crystal & symmetry & measured & theory & remark & highest zone-center phonon [cm⁻¹] \\
\hline
Nb₄CoNi & I422 & - & r2SCAN & without LO-TO splitting & 314 \\
MgAl₂Se₄ & I4̄2m & - & r²SCAN+rVV10 & without LO-TO splitting & 420 \\
AgRu₃O₁₂ & R3c & - & r2SCAN & has imaginary modes; without LO-TO splitting & 971 \\
SrAlGe & P6̄m2 & - & r2SCAN & without LO-TO splitting & 359 \\
Na3As-type lithium phosphide & - & - & r2SCAN & without LO-TO splitting & 493 \\
KLaP₂S₆ & P2₁/c & - & r2SCAN & without LO-TO splitting & 643 \\
BaMg2O3 & Immm & - & r2SCAN & without LO-TO splitting & 526 \\
Ga4CO4 & Cmc21 & - & r2SCAN & without LO-TO splitting & 807 \\
barium orthoborate & R3̄c & - & r2SCAN & without LO-TO splitting & 1208 \\
Sr₂GaSbS₅ & Cmc2₁ & - & r2SCAN & has imaginary modes; without LO-TO splitting & 383 \\
Sc₃S₄ & C2/m & - & r2SCAN & without LO-TO splitting & 347 \\
kuksite (Pb₃Zn₃(TeO₆)(PO₄)₂) & - & - & r2SCAN & without LO-TO splitting & 1064 \\
reidite (ZrSiO4) & I41/a & highest zone-centre phonon = 887 cm⁻¹ (298 K, Raman) & r2SCAN & without LO-TO splitting & 890 \\
BiGaCr2S6 & P21/m & - & r2SCAN & without LO-TO splitting & 408 \\
Cr₂ZrO₈ & Pmn2₁ & - & r2SCAN & without LO-TO splitting & 1081 \\
K₂PdC₂ & P3̄m1 & highest zone-centre phonon = 1850 cm⁻¹ (powder, Raman) & r2SCAN & without LO-TO splitting & 1868 \\
RhPS & P2₁3 & - & r2SCAN & without LO-TO splitting & 468 \\
CaMn(PO4)2 & C2/m & - & r²SCAN+U & without LO-TO splitting & 1198 \\
rubidium phosphate & Pnma & - & r2SCAN & without LO-TO splitting & 1031 \\
La₂InO₂ & I4/mmm & - & r2SCAN & without LO-TO splitting & 416 \\
FrBr₂ & I4/mmm & - & r²SCAN+rVV10 & without LO-TO splitting & 216 \\
defect chalcopyrite cadmium aluminum selenide & - & - & r²SCAN+rVV10 & without LO-TO splitting & 379 \\
Bi2Ge3Te6 & R-3m & - & r²SCAN+rVV10 & has imaginary modes; without LO-TO splitting & 160 \\
BaSrCaWO₆ & Cm & - & r2SCAN & has imaginary modes; without LO-TO splitting & 824 \\